First-principles data

Within HSE06@PBE, rhombohedral lithium bismuthate (#148) is found to have a theoretical band gap of 2.45 eV. Measurements on LiBiO3 (Pccn) find a band gap of 1.63 eV.
In3GaN4 (Pm) (+3.6% shear strain between [010] and [100]) was studied in LDA, where its theoretical band gap equals 0.00 eV.
Within HSE06, InS (P63/mmc) (started as wurtzite) is found to have a theoretical band gap of 0.00 eV. When InS (orthorhombic, Pnnm) is measured, the band gap is 2.07 eV (4.2 K).
Within PBE, rhombohedral NbSSe (#160) is found to have a theoretical band gap of 0.00 eV.
Within MS2, double perovskite Ba$_2$ZnMoO$_6$ is found to have a theoretical band gap of 2.41 eV.
Within HSE06@PBE, HfZrO4 (P-4m2) is found to have a theoretical band gap of 6.29 eV.
NaSbSe2 (R-3m) was studied in PBEsol, where its theoretical band gap equals 0.58 eV. Measurements on NaSbSe2 (Fm-3m) find a band gap of 1.3 eV (298 K, approximate).
trigonal CdZnS$_2$ (#156) (at the lattice parameters of CdZnSe$_2$) was studied in HSE06@PBE, where its theoretical band gap equals 2.00 eV.
monoclinic Ge$_2$STe (#6) ((100)-plane biaxial strain: +1.6%) was studied in HSE06, where its theoretical band gap equals 0.55 eV.
Within PBEsol, tetragonal RuCoAl$_2$ (#123) (shear strain of +6.75% between the [110] and [001] directions) is found to have a theoretical band gap of 0.00 eV.
trigonal AgLiClBr (#156) was studied in HSE06@PBE, where its theoretical band gap equals 3.37 eV.
HfZrTi2O8 (Amm2) was studied in PBEsol, where its theoretical band gap equals 2.37 eV.
Within HSE06@PBE, monoclinic Mo$_4$S$_7$Se (#6) ((001)-plane biaxial strain: -4.5%) is found to have a theoretical band gap of 1.39 eV.
Within HSE03, rhombohedral Al$_4$P$_3$As (#160) (shear strain of +6.75% between the [1$\bar{1}$00] and [0001] directions) is found to have a theoretical band gap of 1.63 eV.
Within HSE06@PBE, cesium silver bismuth bromide double perovskite (ε_[111] = -2.25%, uniaxial) is found to have a theoretical band gap of 2.00 eV. Measurements on unstrained Cs2AgBiBr6 (Fm-3m) find a band gap of 1.96 eV (indirect).
hexagonal LaY (#187) ((0001)-plane biaxial strain: +3.6%) was studied in LDA, where its theoretical band gap equals 0.00 eV. When unstrained LaY (phase not stated) is measured, the band gap is 0 eV (a metal, no gap).
Within GW (G0W0@PBEsol), wurtzite aluminum antimonide ((11$\bar{2}$0)-plane biaxial strain: +0.5%) is found to have a theoretical band gap of 1.48 eV. Measurements on unstrained AlSb (zincblende, F-43m) find a band gap of 1.63 eV.
Within HSE06@PBE, triclinic SnGeSi$_2$O$_8$ (#1) (biaxially strained by +3% in the (001) plane, cell otherwise fixed) is found to have a theoretical band gap of 4.86 eV.
Within r2SCAN, cubic NaTlGeF$_6$ (#216) is found to have a theoretical band gap of 5.79 eV.
Within HSE06, monoclinic ScGa$_2$AlN$_4$ (#6) is found to have a theoretical band gap of 3.81 eV.
cubic manganese telluride (#225) ((111)-plane biaxial strain: +1.5%) was studied in HSE06 (remark: not the ground state), where its theoretical band gap equals 0.00 eV. When unstrained MnTe (hexagonal, P63/mmc) is measured, the optical gap is 1.35 eV (80 K, optical absorption).
Within GW (G0W0@PBE), SnSiC2 (P-4m2) is found to have a theoretical band gap of 1.69 eV.
KS (P63/mmc) was studied in GW (G0W0@PBEsol), where its theoretical band gap equals 3.63 eV.
tetragonal MgCdZn$_2$O$_4$ (#123) was studied in mBJ, where its theoretical band gap equals 2.25 eV.
Within PBEsol, monoclinic MgZn$_6$O$_7$ (#12) is found to have a theoretical band gap of 1.16 eV.
Within HSE06, trigonal GaBN$_2$ (#156) is found to have a theoretical band gap of 4.75 eV.
orthorhombic Ga$_3$AlAs$_4$ (#25) was studied in PBEsol, where its theoretical band gap equals 0.72 eV. As measured, Ga0.75Al0.25As (alloy, F-43m) has a band gap of 1.81 eV (film, 300 K, direct, reflectivity).
cubic perovskite strontium stannate was studied in HSE06@PBE, where its theoretical band gap equals 3.18 eV. In experiments on SrSnO3 (Pnma), the band gap is 4.1 eV.
triclinic In$_2$Ga$_4$ScAlO$_{12}$ (#1) was studied in HSEsol, where its theoretical band gap equals 3.80 eV.
Within r2SCAN+D3(BJ), trigonal SnSbCl (#156) (at 4 gigapascals) is found to have a theoretical band gap of 0.00 eV.
Within HSEsol, rhombohedral ScInO$_3$ (#161) ((10$\bar{1}$0)-plane biaxial strain: -1%) is found to have a theoretical band gap of 4.39 eV.
trigonal GaAlN$_2$ (#156) was studied in LDA, where its theoretical band gap equals 2.90 eV.